Calculated properties

Q: What does PBEsol give for rhombohedral Tl₃SbTe₃ (R3m) (shear strain of +4.5% between the [0001] and [112̄0] directions) (remark: doubtful)?
A: The d_min(Tl–first shell) is 3.267 angstrom and the maximum distance from Tl to its first-shell neighbors is 3.336 angstrom.

Task: estimate the LDA+U result for tetragonal NiSiH₆ (P4/mmm).
Answer: mean density of states in a window of roughly ±0.2 eV centred on EF 0.136 states/eV per atom

Task: estimate the vdW-DF result for Ba2HfZrO6 (P4/mmm).
Answer: computed energy band gap 3.37 eV

Task: estimate the MACE-MPA-0+D3(BJ) (machine-learned potential) result for tetragonal TiSnTa₂O₈ (I4̄2m).
Answer: cell volume per atom 11.7 Å³ per atom

Task: estimate the PBEsol result for tetragonal Pt₂NCl (P4̄m2).
Answer: second-order elastic constant C44 19.28 GPa, Voigt-Reuss-Hill Poisson ratio ν_VRH 0.409, polycrystalline P-wave velocity 3.925 km/s, polycrystalline transverse sound velocity 1.540 km/s and θD from the mean sound velocity 210.8 K

Task: estimate the r²SCAN result for orthorhombic Ni₂PtCo (Pmmm).
Answer: computed energy band gap 0.00 eV

Task: estimate the PET-MAD-S 1.6 (machine-learned potential) result for one-dimensional long-period superstructure Cu₃Pd (P4/mmm).
Answer: cell volume per atom 12.4 Å³ per atom
Measurements on Cu3Pd (P4mm) find a volume of 12.61 Å³/atom (diffraction).

Q: What does PBEsol give for orthorhombic In₅Ag₇ (Imm2) (uniaxial strain ∥ [100]: +1.6%)?
A: The cell volume per atom is 19.2 Å³ per atom.

Q: What does PBE+D3(BJ) give for orthorhombic AlB₇N₈ (Imm2) (pressure: 6 GPa)?
A: The cell parameter a is 2.562 angstrom, the lattice parameter b is 23.31 angstrom, the c lattice constant is 4.509 angstrom, the ρ_calc is 2.647 g/cm3, the nearest-neighbor distance averaged over all atoms is 1.469 angstrom and the d_min(B–first shell) is 1.325 angstrom.

Task: estimate the PW91 result for rhombohedral NbTaLiCsO₆ (R3m).
Answer: CBM effective mass 1.03 m₀

Task: estimate the PBEsol result for HfSi2 (Immm).
Answer: formation enthalpy -0.44 eV per atom

Task: estimate the PBEsol result for cubic AgF (Pm3̄m) (ε_biax = -1% in the (001) plane) (remark: without LO-TO splitting).
Answer: top zone-centre optical mode 167 cm⁻¹
Experiment gives unstrained AgF (Fm-3m) a zone-centre TO phonon of 176 cm⁻¹ (low temperature).

Task: estimate the PBEsol result for tetragonal Nb₂Hf₃O₁₀ (I4/mmm).
Answer: formation enthalpy -3.14 eV per atom

Task: estimate the SevenNet-0 (machine-learned potential) result for tetragonal ordered Sc₀.₅In₀.₅N (P4/mmm) (uniaxial strain ∥ [001]: +1%).
Answer: strain energy Es 0.772 meV per atom and uniaxial stress (tension positive) 1.995 GPa

Task: estimate the r²SCAN+rVV10 result for orthorhombic TaCl₂I₂ (Immm).
Answer: computed minimum direct band gap 1.366 eV

Q: What does GW (G₀W₀@PBE) give for orthorhombic SnHfO₄ (Cmmm) (ε_biax = -0.8% in the (100) plane)?
A: The computed minimum direct band gap is 3.800 eV.